Calculated properties

Q: What does PBEsol+D3(BJ) give for the (010) facet of Ga3PAs2 (space group No. 9) (11.8 Å thick film)?
A: The calculated band gap is 0.9 eV.

Q: What does HSE06 give for a (10-10)-oriented film of Pt2CoO6 (approximately 13 Å thick, indexed in the ordered unit cell, with S on the outermost O sites)?
A: The calculated band gap is 0.0 eV.

Q: What does LDA give for the (101) facet of Au3Mg5 (space group No. 140) (11.9 Å thick film)?
A: The calculated band gap is 0.0 eV.

Q: What does HISS give for Au4LaBa (space group No. 119)?
A: The calculated band gap is 0.0 eV.

Q: What does rev-vdW-DF2 give for WTa3SeTe7 (space group No. 8)?
A: The calculated band gap is 0.0 eV.

Task: estimate the HSE06 result for CuLuSi (space group No. 194).
Answer: calculated band gap 0.0 eV

Q: What does r²SCAN give for the (10-10) facet of MoTa6 (space group No. 148) (10.5 Å thick film)?
A: The calculated band gap is 0.0 eV.

Task: estimate the r²SCAN result for the (100) facet of LuSeO3F (space group No. 11) (8.5 Å thick film).
Answer: calculated band gap 4.5 eV

Q: What does HISS+SOC give for BiCuSF2 (space group No. 63)?
A: The calculated band gap is 3.1 eV.

When bulk AgSbS2 (phase not stated) is measured, the band gap is 1.72 eV.
Q: What does HSE12 give for the (010) facet of AgSbS2 (space group No. 13) (11.4 Å thick film)?
A: The calculated band gap is 1.9 eV.

Experimentally, GdKS2 (R-3m) has a band gap of 3.76 eV (doped, band edge in photoluminescence excitation).
Q: What does HISS give for the (11-20) facet of GdKS2 (space group No. 166) (4.0 Å thick film)?
A: The calculated band gap is 4.2 eV.

Task: estimate the HSE06 result for In4ZnBa (space group No. 63).
Answer: calculated band gap 0.0 eV

Task: estimate the GGA-PBEsol result for RuCu8 (space group I4/mmm).
Answer: calculated band gap 0.0 eV

Task: estimate the HSE06 result for CuAuBi2Te6 (space group Cm).
Answer: calculated band gap 0.6 eV

Task: estimate the HSE06 result for a (100) film of Fe5Rh (about 13 Å thick, with Cu for the outermost Fe).
Answer: calculated band gap 0.0 eV

Task: estimate the HSE06 result for the (100) facet of Au5Pd4 (space group No. 139) (17.0 Å thick film).
Answer: calculated band gap 0.0 eV

Task: estimate the HSE12 result for ordered Mg0.125Hg0.125Zn0.75Se0.125S0.125Te0.75 (space group No. 8).
Answer: calculated band gap 1.8 eV

Task: estimate the PBEsol+SOC result for the (010) facet of MnCuSrTe3 (space group No. 11) (4.1 Å thick film) (remark: doubtful: the gap is so narrow that the bands may be crossed or inverted).
Answer: calculated band gap 0.1 eV

Q: What does HSE06 give for the (100) facet of NiHf2Si2 (space group No. 127) (6.1 Å thick film)?
A: The calculated band gap is 0.2 eV.

Q: What does r²SCAN+rVV10 give for PdCoSb2 (space group No. 164)?
A: The calculated band gap is 0.0 eV.

Q: What does HSE06 give for Sn5AgSb4 (space group No. 139)?
A: The calculated band gap is 0.0 eV.

Q: What does GGA-PBEsol give for the (100) facet of PtCaBa (space group No. 129) (7.1 Å thick film)?
A: The calculated band gap is 0.0 eV.

Q: What does LDA give for the (010) surface of SrS3 (space group Aea2) (4.0 Å film)?
A: The calculated band gap is 1.4 eV.

Task: estimate the HISS result for the (10-11) facet of AlB2 (space group No. 191) (18.3 Å thick film).
Answer: calculated band gap 0.0 eV

Task: estimate the r²SCAN+rVV10 result for the (110) facet of ZnNi2Mo (space group No. 123) (5.6 Å thick film).
Answer: calculated band gap 0.0 eV

As measured, bulk Co2LaB2 (I4/mmm) has a band gap of 0 eV (metallic, no gap).
Q: What does GGA-PBEsol give for the (100) facet of Co2LaB2 (space group No. 139) (7.1 Å thick film)?
A: The calculated band gap is 0.0 eV.

When bulk Cu0.75Ni0.25 (alloy, Fm-3m) is measured, the band gap is 0 eV (metallic, no gap).
Task: estimate the PBEsol+DMFT result for the (11-20) surface of NiCu3 (space group P-6m2) (3.7 Å film).
Answer: calculated band gap 0.0 eV

Q: What does r²SCAN+SOC give for the (10-11) facet of Cu4BaP2 (space group No. 166) (3.4 Å thick film)?
A: The calculated band gap is 0.0 eV.

Task: estimate the HSE06 result for CuScBaSe3 (space group No. 63).
Answer: calculated band gap 1.5 eV

Task: estimate the HSE06 result for the (110) facet of Rh5Fe4Mg (space group No. 123) (4.2 Å thick film).
Answer: calculated band gap 0.0 eV

Task: estimate the HSE12s result for the (001) surface of Ba2Sr8Mg (space group C2/m) (8.7 Å film).
Answer: calculated band gap 0.0 eV

Q: What does HISS give for the (100) surface of ScIrGa (space group Pnma) (12.6 Å film)?
A: The calculated band gap is 0.0 eV.